First-principles data

compound, symmetry, system, measured, functional, remark, result
monoclinic Co1 Fe2 Mn2(100), C2/m, 11.5 Å thick film, -, DFT (PBEsol), -, electron work function 4.2 eV
hexagonal Al2 S1 Se1, P-6m2, "carbon dopant on an aluminum site (C_Al) (next to 1 Al and 3 S), site fraction 1/16", -, PBE+D3(BJ), doubtful, total spin moment m_s of the cell 0.125 μB; highest spin magnetic moment among all atomic sites 0.020 μB
monoclinic Ge2 N8 Si3 Sn1, Pm, -, -, MACE-MPA-0 (machine-learned potential), -, formation energy from the elements -0.5 eV atom⁻¹
Pt2Mo-type VNi2, -, "neutral vanadium monovacancy (v_V), simulation box of 27 atoms", -, DFT (r2SCAN), -, mean outward relaxation of the nearest neighbours around the defect -0.040 Å; displacement d_max of the most displaced host atom 0.201 Å
rhombohedral Cd4 S1 Se1 Te2, R3m, "neutral antisite sulfur on the selenium sublattice (S_Se), simulation box of 32 atoms", -, r²SCAN0, -, calculated widest band gap in the vicinity of the Fermi level 1.760 eV; calculated energy gap between occupied and unoccupied states 1.760 eV
cubic Ga3 In1 N4, Pm-3m, -, "Ga3 In1 N4 (alloy, P63mc): band gap = 2.55 eV (film, 105 nm, 295 K, optical transmission)", r²SCAN+D4, -, calculated VBM–CBM gap 0.0 eV
hexagonal Hf1 Ti2(11-20), P-6m2, 4.7 Å thick film, -, DFT (PBEsol), -, surface energy 1.9 J m⁻²
Bi1 Sb1 Te3, -, 2D sheet, -, HSE03, -, electron affinity 4.3 eV
rhombohedral Cd1 Se2 Zn1(11-20), R3m, 12.6 Å thick film, "bulk Cd1 Se2 Zn1 (alloy, F-43m): band gap = 2.1 eV (experimental value quoted from Adachi's 2009 compilation)", DFT-LDA, -, calculated VBM–CBM gap 1.2 eV
ScAuSi, P-6m2, -, -, DFT (PBEsol), "doubtful: the average over energy may be far from the value at the Fermi level itself, and can even change the other way", electronic density of states near the Fermi level (within about 0.4 eV) 0.380 states/eV per atom
tetragonal Ge1 O4 Si1(100), P-42_1m, 8.7 Å thick film, -, HSE06@PBE, -, calculated VBM–CBM gap 4.6 eV
Ni2Cu3, C2/m, "(100) surface, 3.6 Å film", -, EAM (force field), -, surface energy 2.8 J m⁻²
monoclinic S1 Se3 Sn1 Ti1, Pm, -, -, DFT-LDA, doubtful: it includes the strain energy of another functional's geometry, formation energy from the elements -0.7 eV atom⁻¹
1T-tin disulfide, -, "2D sheet, 4-layer slab", -, MACE-MPA-0+D3(BJ) (machine-learned potential), -, cleaving energy 0.3 J m⁻²
CuPt-ordered InAlP2(11-20), R3m, 6.1 Å thick film, "In0.5Al0.5P (zincblende random alloy, F-43m): smallest direct gap = 2.6 eV (film, low-temperature optical absorption)", DFT (PBE), -, calculated VBM–CBM gap 0.7 eV
trigonal Mo1 Se1 Te1, P-3m1, "2D sheet, 2-layer slab", -, PBE+D3(BJ), -, electron affinity 3.5 eV
trigonal Cd6 S1 Se3 Te2, P3m1, "phosphorus dopant on a tellurium site (P_Te) (site 2 of 2), site fraction 1/6", -, DFT (PBEsol), doubtful, substitution energy 1.2 eV
cubic AlN (aluminum nitride), Fm-3m, "(110) facet, 7.2 Å thick film", -, DFT (PBEsol), -, nearest-neighbor distance averaged over all atoms 1.957 Å; separation of the film's two opposite outermost atomic planes 5.643 Å; minimum nearest-neighbour distance 1.936 Å
tetragonal Hf1 O6 Sn1 Sr2(100), I4/m, 5.7 Å thick film, -, revPBE, doubtful: it includes the strain energy of another functional's geometry, surface energy 1.0 J m⁻²
L12 Fe3Pt, Pm-3m, -, volume = 12.97 Å³/atom (diffraction), DFT (PBEsol), -, average volume per atom 12 A^3/atom
monoclinic aluminum niobate(100), -, 17.4 Å thick film, -, DFT (r2SCAN), doubtful: it includes the strain energy of another functional's geometry, surface energy 1.6 J m⁻²
triclinic Ag3 C4 Li1 Mg2 O12, P1, -, -, SevenNet-l3i5 (machine-learned potential), -, Debye characteristic temperature from elastic data 305.0 K
TiH, Fm-3m, "W substituting for Ti, 1 in 16", -, DFT (PBEsol), -, electronic density of states near the Fermi level (within about 0.4 eV) 0.815 states/eV per atom
trigonal Mo3 N4 W1, P-3m1, "carbon dopant on a nitrogen site (C_N) (next to 3 Mo and 3 W), site fraction 1/16", -, LAK, -, electronic density of states near the Fermi level (within about 0.4 eV) 0.347 states/eV per atom
InAs (indium arsenide), -, "thin (001)-oriented layer, approximately 14 Å thick, with Bi on the outermost As sites", -, MS2, doubtful, electronic density of states near the Fermi level (within about 0.2 eV) 0.455 states/eV per atom
hexagonal Hf1 Se1(11-20), P-6m2, 3.5 Å thick film, -, DFT (r2SCAN), -, surface energy 1.2 J m⁻²
Nb, Im-3m, -, volume = 18.07 Å³/atom (diffraction), PET-OMAD-S (machine-learned potential), -, average volume per atom 18 A^3/atom
MgZnHF3, Cmcm, -, -, HSE06@PBE, -, calculated VBM–CBM gap 6.9 eV
rhombohedral S2 Si1 Ta2, R-3m, "2D sheet, 2-layer slab", -, DFT (PBE), -, electronic density of states near the Fermi level (within about 0.2 eV) 0.337 states/eV per atom
Tl9Sb2AsS9, P3m1, -, -, MACE-MPA-0 (machine-learned potential), -, formation energy from the elements -0.3 eV atom⁻¹
monoclinic Al1 Ga1 Li2 O4(010), C2/m, 5.8 Å thick film, -, DFT (PBE), -, surface energy 1.5 J m⁻²
orthorhombic GaNbO4 (gallium niobate), Cmmm, -, -, DFT (r2SCAN), -, calculated E_g^dir 2.038 eV